Computed values

AuBiS2 [P3m1] was studied in PBEsol, where its enthalpy of formation equals 0.03 eV per atom.
Within PBE, cubic titanium(IV) oxide [Fd-3m, cubic] (remark: doubtful) is found to have a hole effective mass (harmonic mean over directions) of 1.317 m_e. As measured, TiO2 (anatase, I41/amd) has a hole mass of 0.8 m_e (298 K).
Within HSEsol, orthorhombic TiSi2O6 [C222, orthorhombic] (-2.4% uniaxial strain along [010], other dimensions held) is found to have a calculated smallest valence-to-conduction band gap at the same k-point of 6.043 eV.
NiCu [Pmmn] (+1.5% biaxial strain in the (001) plane, other dimensions held) was studied in PW91, where its calculated band gap equals 0.00 eV.
Within PET-OMat-S (machine-learned potential), tetragonal NaCuS [P4/nmm, tetragonal] (on the lattice of NaCuSe) is found to have a K_0 of 19 GPa.
Within PBE, tetragonal La2PbSnO6 [I4/m, tetragonal] is found to have a mean atomic volume of 15.9 Å^3/atom.
Within PBEsol, rocksalt zinc monosulfide [Fm-3m, cubic] is found to have a mass per unit volume of 5.125 g cm⁻³, an average nearest-neighbour interatomic distance of 2.509 Å, a lattice parameter a of 5.017 Å and a mean Zn-site bond distance (CN = 6) of 2.509 Å. In the lab, ZnS (phase not stated) shows a density of 4.09 g/cm³ (Irtran 2).
tetragonal dimanganese antimonide [P4/nmm, tetragonal] (-2.4% biaxial strain in the (001) plane) was studied in LDA, where its net spin moment equals 0.00 Bohr magnetons per atom. Measurements on unstrained Mn2Sb (P4/nmm) find a saturation moment per atom of 0.553 μB (polycrystal, SQUID magnetometry).
Within RPBE, tetragonal PbZrS3 [P4mm, tetragonal] is found to have a calculated band gap of 1.21 eV.
monoclinic ordered Mg0.5Zn0.5O [Cm, monoclinic] (-1% biaxial strain in the (001) plane) was studied in PBEsol, where its conduction-band effective mass equals 0.26 m_e.
Within r²SCAN, rhombohedral NaCrSe2 [R-3m, rhombohedral] (+3% biaxial strain in the (0001) plane) (remark: doubtful) is found to have a calculated band gap of 0.97 eV.
Within WC, a sheet of CrI3 is found to have an electron affinity of 4.34 eV.